[MACE-MPA-0 (machine-learned potential)] TaRu2Al (P4/mmm) (remark: without LO-TO splitting): ω_max(Γ) = 352 1/cm
[r²SCAN] Cr3Si-type Nb3Sb: formation energy from the elements = -0.4 eV/atom
[PBEsol] hcp Ag (P6_3/mmc, #194), +0.5% biaxial strain in the (0001) plane: a-axis lattice constant = 2.886 Å, unit cell dimension c = 4.661 Å, D_calc = 10.65 g/cc, ⟨d_NN⟩ = 2.865 Å, shortest Ag nearest-neighbour distance = 2.865 Å, longest Ag–neighbour distance in the first coordination sphere = 2.886 Å; vs experiment: unstrained Ag (P63/mmc): a = 2.93, c = 4.79 Å (diffraction); unstrained Ag (cubic, Fm-3m): density 10.49 g/cm³
[PBEsol] Heusler ScCu2Al (remark: without LO-TO splitting): ω_max(Γ) = 287 1/cm
[optB88-vdW] NbSiC2 (P3m1, #156): calculated energy gap = 0.0 eV
[GW (G₀W₀@PBE)] zinc blende ZnSe: calculated energy gap = 2.3 eV; vs experiment: band gap 2.7 eV (bulk)
[PBEsol] half-Heusler ScAuSn (F-43m): lowest Γ-point phonon frequency excluding acoustic modes (imaginary reported as negative) = 153.1 1/cm, isotropic average of the lattice thermal conductivity tensor at room temperature = 11.26 W/(m K), average lattice thermal conductivity of the isotopically pure crystal at room temperature = 11.37 W/(m K); vs experiment: thermal conductivity 11 W/(m K) (polycrystal, 295 K, less the electrons' part, flash diffusivity with Dulong-Petit heat capacity)
[r²SCAN] Li3AuO (lithium gold oxide) (Pm-3m, #221): D_calc = 6.457 g/cc, ⟨d_NN⟩ = 2.121 Å, a-axis lattice constant = 3.917 Å, mean Li-site bond distance (CN = 2) = 1.959 Å
[WC] half-Heusler ScPdSb (F-43m): volume per atom = 21 Å³ per atom
[LDA] D022 TiAl3, -0.75% biaxial strain in the (001) plane (remark: without LO-TO splitting): ω_max(Γ) = 365 1/cm
[SevenNet-l3i5 (machine-learned potential)] Au (Fm-3m): bulk modulus K = 139 GPa; vs experiment: bulk modulus 167 GPa
[HSE06@PBE] wurtzite LiI, +4.5% shear strain between [11-20] and [0001] (remark: doubtful: the cells may differ in a second way, such as a distortion that only some of them made, so their differences needn't come from the stated change): calculated energy gap = 5.2 eV; vs experiment: LiI (P63mc): optical gap 6.12 eV (film, exciton spectrum)
[PBEsol] BeHgS2 (R3m), +1.2% uniaxial strain along [0001]: stiffness matrix element C13 = 49.85 GPa, stiffness matrix element C33 = 172.1 GPa, stiffness matrix element C44 = 30.16 GPa, strain energy = 1.111 meV per atom, axial stress under uniaxial loading (tensile positive) = 1.609 GPa, Poisson's ratio (Voigt–Reuss–Hill average) = 0.311
[PBEsol] KNaF2 (P4/mmm) (remark: doubtful): calculated energy gap = 5.6 eV
[LDA] V3MoAl2N2 (vanadium molybdenum aluminum nitride) (P3m1, #156): D(E) averaged from about 0.2 eV below to about 0.2 eV above E_F = 0.703 states/eV per atom
[PBEsol] wurtzite ZnO, at 8 GPa: calculated minimum vertical band gap = 0.751 eV; vs experiment: ZnO (P63mc) at ambient pressure: band gap 3.2 eV (bulk)
[PBE] HfNbC2 (hafnium niobium carbide) (P4/mmm, #123): D(E) averaged from about 0.2 eV below to about 0.2 eV above E_F = 0.300 states/eV per atom, Fermi velocity averaged over the Fermi surface = 7.072 10⁵ m/s
[PBEsol] AgTlSe2 (silver thallium selenide) (I-42d, #122): volume per atom = 28 Å³ per atom; vs experiment: AgTlSe2 (P-31m): volume 28.01 Å³/atom (diffraction)
[r²SCAN] WTaC (tungsten tantalum carbide) (R3m, #160): formation energy from the elements = -0.3 eV/atom
[GW (G₀W₀@PBE)] cubic SrF2 (Fm-3m, #225): calculated energy gap = 10.2 eV
[MACE-MPA-0 (machine-learned potential)] In2Sn intermetallic (Fm-3m, #225): volume per atom = 32 Å³ per atom
[MACE-MPA-0 (machine-learned potential)] fcc Hf: volume per atom = 22 Å³ per atom; vs experiment: Hf (P63/mmc): volume 22.35 Å³/atom (diffraction)
[PBEsol] BeSO4 (I-4), -2.4% biaxial strain in the (001) plane: bulk modulus K = 36 GPa
[PBEsol] ilmenite-type MgGeO3 (R-3): θ_D from elastic constants = 697.0 K